{"formula": "ordered BaS0.8Te0.2", "sg": "No. 87", "xc": "PBE0", "calculated bandgap [eV]": 3.4}
{"formula": "Nb2Ti", "sg": "No. 139", "case": "neutral Nb antisite on the Ti site (NbTi), Nb-rich environment, 27 atoms per supercell", "xc": "MS0", "remark": "doubtful: it includes the strain energy of another functional's geometry", "formation energy E_f [eV]": 0.0}
{"formula": "CaAuZnGa2", "sg": "Imm2", "case": "neutral Au-on-Ga antisite (4-fold site), 25-atom cell, from the pure elements", "xc": "DFT (r2SCAN)", "formation energy E_f [eV]": 0.0}
{"formula": "In2Ag3AuNi6", "sg": "No. 156", "case": "neutral Ag-site vacancy (VAg) (site 2 of 3), supercell size: 36 atoms, reference: pure elements", "xc": "PET-OMat-S (machine-learned potential)", "formation energy E_f [eV]": 1.2}
{"formula": "MgScRh4", "sg": "F-43m", "xc": "DFT (r2SCAN)", "N(E) within ~0.4 eV of EF [states/eV per atom]": 0.803}
{"formula": "Cu2Ir7La3", "sg": "No. 12", "case": "neutral Ir-site vacancy (VIr) (7-fold site), 36-atom simulation cell", "xc": "DFT (r2SCAN)", "N(E) within ~0.4 eV of EF [states/eV per atom]": 0.620}
{"formula": "YAP (yttrium orthoaluminate)", "case": "(001) slab, 5.2 Å thin film", "xc": "DFT (PBEsol)", "calculated bandgap [eV]": 3.6}
{"formula": "AlB2P2As", "sg": "No. 4", "case": "neutral As antisite on the P site (AsP) (next to 4 B), supercell size: 48 atoms, reference: pure elements", "xc": "DFT (PBEsol)", "formation energy E_f [eV]": 0.5}
{"formula": "PtIr2(100) surface", "sg": "No. 139", "case": "5.5 Å thin film", "xc": "hybrid DFT (HSE06)", "calculated bandgap [eV]": 0.0}
{"formula": "Hf3SiN", "sg": "Cmcm", "case": "(110) surface, 6.4 Å film", "xc": "DFT (r2SCAN)", "E_vac − EF [eV]": 3.6}
{"formula": "Ba4Mg5La", "sg": "P4/mmm", "case": "neutral Ba vacancy (8-fold site), 40-atom cell", "xc": "mTASK", "N(E) within ~0.4 eV of EF [states/eV per atom]": 0.856}
{"formula": "Sr2Ag4In3Al", "sg": "P-4m2", "case": "neutral Sr vacancy, 30-atom cell", "xc": "vdW-DF-cx", "N(E) within ~0.4 eV of EF [states/eV per atom]": 0.488}
{"formula": "BeNaAs", "sg": "No. 194", "case": "neutral interstitial As (As_i), supercell size: 54 atoms, reference: pure elements", "xc": "DFT (PBEsol)", "formation energy E_f [eV]": 1.5}
{"formula": "Sr3V2O8 (strontium orthovanadate)", "sg": "No. 5", "xc": "DFT (r2SCAN)", "remark": "doubtful: it includes the strain energy of another functional's geometry", "ΔEf [eV atom⁻¹]": -3.2}
{"formula": "In4SbTe3(100) surface", "sg": "No. 139", "case": "6.1 Å thin film", "xc": "DFT-LDA", "N(E) within ~0.2 eV of EF [states/eV per atom]": 0.294}
{"formula": "In2Ti6N(10-10) surface", "sg": "No. 164", "case": "10.2 Å thin film", "xc": "DFT (r2SCAN)", "average nearest-neighbor distance ⟨dNN⟩ [angstrom]": 2.257, "film thickness measured between the outermost atomic centers [angstrom]": 8.679, "shortest interatomic distance d_min [angstrom]": 2.011}
{"formula": "WFe5Si4", "case": "(110)-cut slab, roughly 8 angstroms thick, using the ordered phase's crystallographic axes, outermost iron atoms replaced by osmium", "xc": "DFT (r2SCAN)", "E_vac − EF [eV]": 4.9}
{"formula": "WLuN3", "sg": "No. 15", "xc": "hybrid DFT (HSE06)", "calculated bandgap [eV]": 3.2}
{"formula": "V2MnO4", "sg": "No. 141", "observed": "V2MnO4 (Fd-3m): ordered moment = 4.2 μB (for Mn, roughly, at 5 K, by neutron diffraction, on a powder)", "xc": "hybrid DFT (HSE06)", "remark": "not the ground state", "maximum local spin moment [Bohr magnetons]": 4.527}
{"formula": "MgCd2Hg2S5", "sg": "I-4m2", "xc": "DFT (PBEsol)", "single-crystal elastic constant C13 [GPa]": 53.42, "single-crystal elastic constant C33 [GPa]": 69.31, "single-crystal elastic constant C44 [GPa]": 24.96, "Hill-averaged Poisson ratio": 0.371, "polycrystalline longitudinal sound velocity [km/s]": 3.872, "transverse sound velocity vt of the polycrystalline aggregate [km/s]": 1.751}
{"formula": "Zn2Ag3La", "sg": "No. 194", "xc": "DFT (PBEsol)", "remark": "without LO-TO splitting", "highest phonon wavenumber at q = 0 (without LO–TO splitting) [1/cm]": 175}
{"formula": "ScTiNi4Al2", "sg": "P4/mmm", "case": "Si substituting for Al (14-fold site), 1 in 8", "xc": "BEEF-vdW", "N(E) within ~0.4 eV of EF [states/eV per atom]": 0.676}
{"formula": "Zn4RhSc", "sg": "No. 216", "case": "neutral Rh-site vacancy (VRh), supercell size: 24 atoms, reference: pure elements", "xc": "DFT (PBEsol)", "remark": "doubtful", "formation energy E_f [eV]": 3.6}
{"formula": "Ba2SiO2S2(010) surface", "sg": "No. 11", "case": "6.1 Å thin film", "xc": "MACE-MPA-0+D3(BJ) (machine-learned potential)", "surface energy per unit area [J m⁻²]": 0.6}
{"formula": "Y2Cu3Si", "sg": "Fmmm", "xc": "DFT (PBEsol)", "N(E) within ~0.4 eV of EF [states/eV per atom]": 0.599}
{"formula": "SnIn2SrO6", "sg": "No. 146", "case": "neutral In antisite on the Sn site (InSn), supercell size: 40 atoms, reference: pure elements", "xc": "DFT (PBEsol)", "formation energy E_f [eV]": 2.4}
{"formula": "ZnRu4Hf5(101) surface", "sg": "No. 123", "case": "12.6 Å thin film", "xc": "hybrid DFT (HSE06)", "remark": "doubtful", "N(E) within ~0.2 eV of EF [states/eV per atom]": 0.306}
{"formula": "InCu4La", "sg": "No. 216", "xc": "PET-OMat-S (machine-learned potential)", "ΔEf [eV atom⁻¹]": -0.2}
{"formula": "stannite-type InMn2CuSe4", "case": "Mn-site Fe (FeMn), site fraction 1/8", "xc": "HISS", "calculated largest Eg near the Fermi energy [eV]": 2.383, "calculated E_gap (HOMO-LUMO) [eV]": 2.383, "total spin magnetic moment of the cell [Bohr magnetons]": 1, "maximum local spin moment [Bohr magnetons]": 4.568}
{"formula": "ordered WS0.5Te1.5", "sg": "No. 31", "case": "neutral S antisite on the W site (SW) (next to 6 Te), supercell size: 24 atoms, reference: pure elements", "xc": "rVV10", "formation energy E_f [eV]": 1.4}
{"formula": "Sc2CsF7", "sg": "No. 65", "case": "neutral interstitial F (F_i), supercell size: 30 atoms, reference: pure elements", "xc": "WC", "remark": "doubtful: it includes the strain energy of another functional's geometry", "formation energy E_f [eV]": 0.2}
{"formula": "Pd4FeTi", "sg": "No. 65", "case": "neutral Pd-site vacancy (VPd) (site 1 of 2), 36-atom simulation cell", "xc": "DFT (r2SCAN)", "remark": "doubtful", "average outward displacement of the defect's nearest neighbors [angstrom]": -0.028, "maximum change in position of a host atom [angstrom]": 0.056}